DFT results

PBEsol gives IrNi₂Cu₂ [Imm2, #44] a volume per atom of 11.6 A^3/atom.
r²SCAN predicts that Ti3Mo [Cmcm] has a volume per atom of 16.5 A^3/atom.
PBEsol predicts that MgNi2O4 [I41/a] (no spin) has a volume per atom of 9.8 A^3/atom.
EAM (force field) gives TiFe₃Al₂ [P4/mmm, #123] (-2.4% biaxial strain in the (001) plane) (remark: doubtful: it relaxed to a cell whose proportions differ from the given one's by over 8%) a volume per atom of 14.6 A^3/atom.
PBEsol gives MgCu₂In₂S₅ [P1, #1] (Cm order) a volume per atom of 21.2 A^3/atom.
HSE06 gives SrNi₂Pb₂ [I4/mmm, #139] a volume per atom of 23.3 A^3/atom.
EAM (force field) predicts that Zr2Mo3Ni [R-3m] (remark: doubtful: it relaxed to a cell whose proportions differ from the given one's by over 8%) has a volume per atom of 17.3 A^3/atom.
rev-vdW-DF2 predicts that hexagonal SrNiO3 [P63/mmc] (at 3 GPa) has a volume per atom of 11.6 A^3/atom.
HSE06+D3 predicts that C₆H₁₁NSe₅ [P1, #1] has a volume per atom of 13.2 A^3/atom.
BLYP predicts that In₂STe₂ [Imm2, #44] has a volume per atom of 38.6 A^3/atom.
r²SCAN predicts that CsFeI2Br [C2/m] (spins parallel) has a volume per atom of 42.5 A^3/atom.
rSCAN predicts that CuTlS₂ [P4̄m2, #115] has a volume per atom of 22.2 A^3/atom. In experiments on CuTlS2 (I-42d), the volume is 21.87 Å³/atom (diffraction).
r2SCAN+D4 gives CH3SiNO [Pnma] (at 6 GPa) a volume per atom of 9.4 A^3/atom.
PBEsol gives Ca₂ZnSeO₆ [R3̄, #148] a volume per atom of 10.9 A^3/atom.
MACE-MPA-0 (machine-learned potential) gives CdSc2CSn [P4/mmm] a volume per atom of 18.5 A^3/atom.
PET-OMat-S (machine-learned potential) predicts that CaFeAgSi₂ [I4̄m2, #119] (remark: not the ground state) has a volume per atom of 17.5 A^3/atom.